Comparing methods with experiment: formation energy

galaxite (MnAl2O4). Calculations give -2.853 eV/atom with optB88-vdW, -2.603 eV/atom with GGA-PBEsol, -2.535 eV/atom with GGA-PBE, -2.811 eV/atom with LDA, -2.764 eV/atom with vdW-DF3-opt2, -2.725 eV/atom with rVV10, -2.904 eV/atom with vdW-DF2 and -2.933 eV/atom with r²SCAN. Measurements give -2100 kJ/mol, or -3.1098 eV/atom (formation enthalpy, 298 K).

SnAu (P63/mmc). Calculations give -0.006 eV/atom with r2SCAN+SOC, -0.022 eV/atom with GGA-PBE, -0.061 eV/atom with WC, -0.037 eV/atom with GGA-PBEsol and -0.07 eV/atom with MACE-MPA-0 (machine-learned potential). In the lab it is -30.5 kJ/mol, or -0.158 eV per atom (formation enthalpy, at 273 K, by metal solution calorimetry).

Nb2O5 (P2/m). Calculations give -2.518 eV/atom with SevenNet-0+D3(BJ) (machine-learned potential), -2.862 eV/atom with r²SCAN, -2.553 eV/atom with SevenNet-0 (machine-learned potential), -2.623 eV/atom with GGA-PBE, -2.885 eV/atom with r2SCAN+rVV10, -2.511 eV/atom with SevenNet-l3i5 (machine-learned potential), -2.477 eV/atom with SevenNet-l3i5+D3(BJ) (machine-learned potential) and -2.712 eV/atom with GGA-PBEsol. Experiment gives -454 kcal/mol, or -2.812 eV/atom (formation enthalpy, high-temperature form, 298 K), -1902 kJ/mol, or -2.8162 eV/atom (formation enthalpy, α, 298 K) and -1899.5 kJ/mol, or -2.8125 eV/atom (formation enthalpy, α, 298 K).

orthorhombic CaTiO3 (Pnma). Calculations give -3.298 eV/atom with MACE-MPA-0 (machine-learned potential), -3.274 eV/atom with HSE, -3.297 eV/atom with PBE0, -3.146 eV/atom with SevenNet-l3i5 (machine-learned potential), -3.283 eV/atom with GGA-PBEsol, -3.385 eV/atom with HSEsol, -3.447 eV/atom with r²SCAN and -3.142 eV/atom with GGA-PBE. In the lab it is -1660.6 kJ/mol, or -3.4422 eV/atom (formation enthalpy, 298 K) and -1660 kJ/mol, or -3.4409 eV/atom (formation enthalpy, 298 K).

V3B2 (P4/mbm). Calculations give -0.772 eV/atom with PET-OMAD-S (machine-learned potential), -0.776 eV/atom with GGA-PBEsol, -0.797 eV/atom with r2SCAN+SOC, -0.796 eV/atom with r²SCAN, -0.732 eV/atom with GGA-PBE, -0.77 eV/atom with LDA, -0.891 eV/atom with HSE and -0.805 eV/atom with SOGGA. Measurements give -303.76 kJ/mol, or -0.62965 eV/atom (formation enthalpy, 298 K) and -72.6 kcal/mol, or -0.63 eV/atom (formation enthalpy, 298 K).

rock-salt SrS. Calculations give -2.276 eV/atom with OFR2, -2.164 eV/atom with GGA-PBE, -2.321 eV/atom with LDA, -2.2 eV/atom with GGA-PBEsol, -2.359 eV/atom with PBE0, -2.548 eV/atom with vdW-DF, -2.475 eV/atom with r2SCAN+D4 and -2.332 eV/atom with HSE. In the lab it is -452.3 kJ/mol, or -2.344 eV/atom (formation enthalpy, 298 K).

CaHPO4·2H2O (Cc). Calculations give -1.915 eV/atom with r2SCAN+rVV10. In the lab it is -576 kcal/mol for CaHPO4(H2O)2, or -1.921 eV/atom (formation enthalpy, 298 K), -2403 kJ/mol for CaHPO4(H2O)2, or -1.916 eV/atom (formation enthalpy, monoclinic), -2408.7 kJ/mol for CaHPO4(H2O)2, or -1.9203 eV/atom (formation enthalpy, 298 K) and -2403.6 kJ/mol for CaHPO4(H2O)2, or -1.9163 eV/atom (formation enthalpy, single crystal, 298 K).

Fe5Si3 (P63/mcm). Calculations give -0.38 eV/atom with PET-OMat-S (machine-learned potential), -0.384 eV/atom with GGA-PBE, -0.257 eV/atom with r2SCAN+rVV10, -0.241 eV/atom with r²SCAN and -0.412 eV/atom with vdW-DF-C09. In the lab it is -245 kJ/mol, or -0.317 eV/atom (formation enthalpy, 298 K).